{"formula": "PrLuSe3", "sg": "Cmcm", "xc": "BLYP", "volume per atom [A^3/atom]": 28.1, "expt.": "volume 25.67 Å³/atom (193 K, diffraction)"}
{"formula": "GaCl3", "sg": "C2/m", "xc": "r2SCAN+D3", "calculated bandgap [eV]": 4.77}
{"formula": "forsterite (magnesium orthosilicate)", "sg": "Pnma", "xc": "r2SCAN+rVV10", "a-axis length [angstrom]": 10.144, "cell parameter along the b axis [angstrom]": 5.957, "lattice parameter c [angstrom]": 4.745, "expt.": "a = 10.19, b = 5.978, c = 4.753 Å (diffraction, on the paper's own axes)"}
{"formula": "rock-salt RbF", "sg": "Fm-3m", "case": "on the r2SCAN structure", "xc": "an optimally tuned hybrid with spin-orbit coupling", "calculated direct band gap [eV]": 10.88, "expt.": "band gap 10.3 eV"}
{"formula": "orthorhombic PdSe2", "sg": "Pbca", "xc": "HSEsol", "calculated bandgap [eV]": 1.00, "expt.": "band gap 0.5 eV (layered pentagonal, optical transmission and reflection)"}
{"formula": "thenardite (sodium sulfate)", "sg": "Fddd", "case": "on the r2SCAN+rVV10 structure", "xc": "r2SCAN", "remark": "of the electrons alone, at long wavelengths", "optical index n": 1.49, "linear birefringence": 0.0147, "expt.": "refractive index 1.5 (thenardite, at 589 nm), size of the birefringence 0.013 (thenardite)"}
{"formula": "lithium fluoride", "xc": "vdW-DF2", "formation energy per atom [eV/atom]": -3.27, "expt.": "formation enthalpy -605 kJ/mol"}
{"formula": "rutile iron(II) fluoride", "sg": "P42/mnm", "xc": "revTPSS", "volume per atom [A^3/atom]": 12.2, "expt.": "volume 12.17 Å³/atom (diffraction)"}